First-principles data

pyrochlore Sc2Si2O7 [Fd-3m], at 4 GPa
functional: MS0
volume: 9 Å³ per atom
experiment: Sc2Si2O7 (C2/m) at ambient pressure: volume 11.47 Å³/atom (diffraction)

orthorhombic GaAl₂N₃ [Immm], -2.4% strain applied along the [010] axis
functional: r²SCAN
remark: without LO-TO splitting
top optical phonon: 718 cm⁻¹

Sc3GaN [Pm-3m]
functional: GGA-PBEsol
volume: 16 Å³ per atom

2H-YCuO2 [P63/mmc], +1% biaxial strain in the (0001) plane
functional: r²SCAN
static permittivity: 11

Z-phase NbCrN
functional: SOGGA
volume: 11 Å³ per atom
experiment: volume 11.36 Å³/atom (diffraction)

rhombohedral RbIrS₂ [R3̄m]
functional: r²SCAN
density: 6.732 g/cm³
mean distance to the nearest neighbour: 2.620 Å
lattice constant a: 3.729 Å
lattice constant c: 21.00 Å
mean distance from the Rb site to its 6 nearest neighbours: 3.221 Å

cubic Li₃PS₄ [P4̄3m]
functional: BLYP
lowest optical phonon at the zone centre (negative if imaginary): 114.9 cm⁻¹

In3Al3N2As4 [P3m1]
functional: r²SCAN
volume: 21 Å³ per atom